First-principles data

Compound; Symmetry; System; Functional; Remark; Result; experiment
Fe2HfSr3O9; No. 123; -; DFT (PBEsol); -; volume 12 Å³/atom; -
Fe3AlN4; R3m; +2.4% biaxial strain in the (0001) plane, other dimensions held; DFT (PBEsol); -; "density of states within about 0.2 eV of the Fermi level 0.686 states/eV per atom; spin polarisation near the Fermi level -5.01 %; largest spin moment on one atom 0.159 μB; mean in-plane stress, positive in tension 13.57 GPa"; -
NiCa4S6; No. 167; -; DFT (PBEsol); without LO-TO splitting; highest zone-center phonon 304 cm-1; -
Sc4SiSe2S; No. 47; -; DFT (r2SCAN); -; "density of states within about 0.4 eV of the Fermi level 0.401 states/eV per atom; energy relative to the I4/mmm order 15.36 meV/atom"; -
NaCl-type cadmium telluride; -; -; DFT (PBEsol); -; calculated band gap 0.0 eV; CdTe (zinc blende, F-43m): band gap 1.5 eV
CsIF6; R-3m; -; DFT (LDA); -; hole mass (harmonic mean over directions) 3.680 m_e; -
BiNbO4; I41/amd; -; DFT (r2SCAN); -; volume 16 Å³/atom; BiNbO4 (P-1): volume 13.55 Å³/atom (diffraction)
Fe2Pd2Ni3; C2/m; -; SOGGA; -; magnetic moment 1.2 μB/atom; -
yttrium iodide (YI3); -; 2D slab; PBEsol+SOC; -; ionization potential 5.6 eV; -
Hf3Mn2Si4; No. 12; +2.25% equibiaxial strain in (001); OFR2; -; calculated band gap 0.0 eV; -
Al2Ga2AgCu3Te8; No. 5; -; SevenNet-l3i5 (machine-learned potential); -; volume 29 Å³/atom; -
HfPo; No. 194; -; N12; -; volume 25 Å³/atom; volume 23.95 Å³/atom (diffraction)